Computed values

Compound & Space group & Case & Method & Remark & Result & measured \\
\hline
MnAl2Te4 & Fmm2 & - & DFT (PBEsol) & - & volume 30.1 Å³ per atom & - \\
monoclinic N4Ti2VZr & P2/m & ε_biax = +2% in the (010) plane & WC & - & computed band gap 0.00 eV & - \\
rhombohedral Hf4N7Zr3 & R-3m & under uniaxial strain of +0.5% in the [0001] direction & DFT (PBEsol) & - & volume 11.6 Å³ per atom & - \\
ScInN2 & P4/mmm & - & r2SCAN meta-GGA & - & mean electron effective mass 0.13 electron masses & - \\
CdCl2-type nickelous chloride & R-3m & ε_biax = +2% in the (0001) plane & LDA (VWN) & - & largest spin moment on one atom 1.421 μB & unstrained NiCl2 (R-3m): ordered moment = 2.11 μB (for Ni) \\
orthorhombic O3Te3W2 & Cmm2 & external pressure of 4 GPa & PET-OMAD-S (machine-learned potential) & - & volume 23.7 Å³ per atom & - \\
hexagonal SnO2 (tin(IV) oxide) & P63mc & - & PBE+D3(BJ) & without LO-TO splitting & highest zone-center phonon frequency 538 cm⁻¹ & SnO2 (rutile, P42/mnm): highest zone-centre phonon = 779.5 cm⁻¹ (powder, 80 K, Raman spectroscopy) \\
orthorhombic Ca3F8Zn & Cmmm & - & DFT (PBEsol) & - & formation energy -3.49 eV per atom & - \\
monoclinic SiP (silicon monophosphide) & C2/m & - & rVV10 & - & density 2.342 g/cm³; mean distance to the nearest neighbour 2.294 Å; lattice constant a 15.74 Å; lattice constant b 3.568 Å; lattice constant c 9.315 Å; β of the conventional cell 106.0 ° & SiP (Cmc21): density = 2.4 g/cm³ (powder) \\
cubic KCdCl3 (potassium trichlorocadmate) & Pm-3m & - & HSE06 hybrid DFT & - & computed smallest direct gap 3.477 eV & - \\
orthorhombic AsInPt2 & Pmn21 & - & DFT-LDA & - & formation energy -0.40 eV per atom & - \\
tetragonal Ga6GdNa & P4/mmm & ε_biax = -4.5% in the (110) plane & CHGNet 0.3.0 (machine-learned potential) & - & volume 19.2 Å³ per atom & - \\
orthorhombic ordered Ge0.25Si0.75O2 & Pmmm & under uniaxial strain of -1% in the [001] direction & PBE0@PBE & - & computed smallest direct gap 6.844 eV & - \\
trigonal Mg2O3Zn & P-3m1 & under uniaxial strain of +0.8% in the [0001] direction & DFT (PBEsol) & - & mean electron effective mass 0.30 electron masses & - \\
tetragonal Mo2Ta2W & I4mm & ε_biax = +1.5% in the (001) plane & DFT (PBEsol) & - & lattice constant a 3.227 Å; lattice constant c 15.80 Å; density 14.89 g/cm³; mean distance to the nearest neighbour 2.750 Å; shortest distance from W to its first shell of neighbours 2.724 Å; longest distance from W to its first shell of neighbours 3.227 Å & - \\
tetragonal Pb2FeTaO6 (lead ferrotantalate) & P4/mmm & keeping the Ba2FeTaO6 lattice & DFT (PBE) & - & net magnetic moment 0.43 μB per atom & - \\